First-principles data

wolframite-type MgMoO4, point defect In_Mg, sublattice concentration 1/4 / DFT-PBEsol (remark: doubtful: the moment doesn't fit the electron count, so bands are partly filled on this k-mesh) / theoretical max. energy gap near E_F 2.407 eV / theoretical HOMO-LUMO energy gap ΔE_HL 0.000 eV [measured: undoped MgMoO4 (C2/m): band gap 4.97 eV (single crystal, optical absorption edge)]
Fe2Co2Ni (space group #160), (11-20)-oriented surface, 7.4 Å thick layer / AM05 / density of states within about 0.2 eV of the Fermi energy 1.114 states/eV per atom / spin polarization P close to the Fermi level -72.97 % / largest local magnetic moment (spin contribution) 3.078 μ_B
Ca3Cu2O4Br2 (space group #139), two-dimensional (2D) nanosheet, 2 ML / rVV10 (remark: doubtful) / work function 6.0 eV
Ni9ZnGa2 (space group #123) / DFT-PBEsol / density of states within about 0.4 eV of the Fermi energy 1.097 states/eV per atom / spin polarization P close to the Fermi level -28.72 % / largest local magnetic moment (spin contribution) 0.378 μ_B